Calculated properties

[HSE06@PBE] wurtzite zinc selenide(10-10) (#186), d_slab = 13.8 Å: theoretical Eg = 2.64 eV; vs expt.: bulk ZnSe (wurtzite, P63mc): band gap = 2.8 eV
[SCAN] rock-salt mercury sulfide (#225): theoretical Eg = 0.00 eV; vs expt.: HgS (α (cinnabar, hexagonal), P3121): band gap = 2.0 eV
[GGA-PBEsol] monoclinic ordered Si0.625Ge0.375 (#8): theoretical Eg = 0.17 eV
[HSE06@PBE] HgAs2O6 (P-31m), (11-20) surface, 7.4 Å film: theoretical Eg = 3.58 eV
[PBE0@PBE] wurtzite cadmium telluride (#186): theoretical Eg = 2.09 eV; vs expt.: CdTe (P63mc): band gap = 1.47 eV (film, UV-Vis absorption)
[HSE] β-zirconium nitride chloride, 2D sheet, 2-layer: theoretical Eg = 2.83 eV; vs expt.: bulk ZrNCl (R-3m): band gap = 3.0 eV
[HSE06@PBE] hexagonal indium monosulfide (InS) (#194), 2D sheet, 4-layer: theoretical Eg = 1.76 eV; vs expt.: bulk InS (orthorhombic, Pnnm): band gap = 1.9 eV
[LDA] monoclinic Ge2BiSbTe5 (#8) (remark: doubtful: the cell's symmetry or starting geometry may have kept it from a lower structure): theoretical Eg = 0.17 eV
[r²SCAN] monoclinic Th3B2C3 (#10): theoretical Eg = 0.00 eV
[PBE+D3(BJ)] epsilon-Ag3Sn(100), d_slab = 12.2 Å: theoretical Eg = 0.00 eV; vs expt.: bulk Ag3Sn (Pmmn): band gap = 0 eV (a metal, no gap)
[r²SCAN+D3(BJ)] tetragonal As2S2Se (#109): theoretical Eg = 1.92 eV; vs expt.: As2S2Se (amorphous): optical gap = 1.79 eV (298 K, photon energy where absorption coefficient is about 8 cm-1, optical transmission)
[HSE] monoclinic NbVO5 (#8): theoretical Eg = 3.19 eV
[r²SCAN+D4] L12 MgAg3(111), d_slab = 7.1 Å: theoretical Eg = 0.00 eV
[HSE06@PBE] indium phosphide (InP), (110)-oriented slab, ≈10 Å thick, P → N substitution at the outermost P sites: theoretical Eg = 0.18 eV
[GGA-PBE] monoclinic ordered In0.5Ga0.5N(010) (#8), d_slab = 5.1 Å: theoretical Eg = 0.57 eV; vs expt.: In0.5Ga0.5N (alloy, wurtzite, P63mc): band gap = 1.75 eV (film, 295 K, optical absorption)
[BLYP] rock-salt ZrN (Fm-3m), (001) surface, 13.7 Å film: theoretical Eg = 0.00 eV; vs expt.: bulk ZrN (NaCl type, Fm-3m): band gap = 0 eV (a metal, no gap)